compound; symmetry; system; method; remark; calculated electronic band gap [eV]; measured
Au5Cu4; -; (001) film, about 7 Å thick, with Zn for the outermost Au; HSE06; -; 0.00; -
(110) SnPo surface; F-43m; 7.6 Å thin film; HSE06; -; 0.71; -
HfZr2S2Te2Se2; Cm; -; optB88-vdW; -; 0.00; -
Ni2Ga2Al; -; thin (11-20)-oriented layer, slab thickness of about 8 Å, surface indexed in the ordered cell; r2SCAN; -; 0.00; -
MgNi4Ga3; R-3m; -; r2SCAN; -; 0.00; -
(110) NbAs2 surface; C2/m; 9.3 Å thin film; HSE06; -; 0.00; bulk NbAs2 (C2/m): band gap 0 eV (a metal, no gap)
Ti3Ag2Al; P4/mmm; -; HSEsol; -; 0.00; -
(001) Sc2ZrN3 surface; Immm; 9.5 Å thin film; r2SCAN; -; 0.00; -
(010) MoRuNi surface; P2_1/m; 6.3 Å thin film; r²SCAN+rVV10; -; 0.00; -
Ni3GaTe2; P6_3/mmc; 2D sheet, layer count 4; HSE06+D3(BJ); -; 0.00; -
(110) RuNi4Al5 surface; C2/m; 7.7 Å thin film; HSE06; -; 0.00; -
V6GeAs; Pm-3; -; HSE06; -; 0.00; -
Sn4SbAs3S2Te8; Cm; -; HSE06; -; 0.36; -
Zr4CoGa; P4/mcc; -; r²SCAN+SOC; -; 0.00; -
(100) Rb2NiCl5 surface; I4mm; 10.5 Å thin film; HISS; -; 1.98; -
CoSb2O3Br2; P-1; 2D sheet, layer number N = 1; HSE06; not the ground state; 3.48; -
LaNi9In2; P4/mbm; (100) surface, 12.3 Å film; HSE06; -; 0.00; -
V5MnRu6; Cmmm; -; PBEsol+DMFT; not the ground state; 0.00; -
(11-20) Cd2ZnSe3 surface; P3m1; 4.2 Å thin film; r2SCAN; -; 2.44; bulk Cd2ZnSe3 (alloy, P63mc): band gap 1.99 eV (295 K, photoluminescence)
Cu2ZnAlTe4; Fmm2; -; MN12-SX; -; 0.00; -
In3Al2PSb4; R3m; -; HSE12s; -; 0.24; -
Mn2ZrWO8; Cmmm; -; HSE06; not the ground state; 2.29; -
Ta2NbGe2; P4/mbm; (100) surface, 10.2 Å film; r2SCAN; -; 0.00; -
Au2Cu13; P-1; -; BEEF-vdW; -; 0.00; -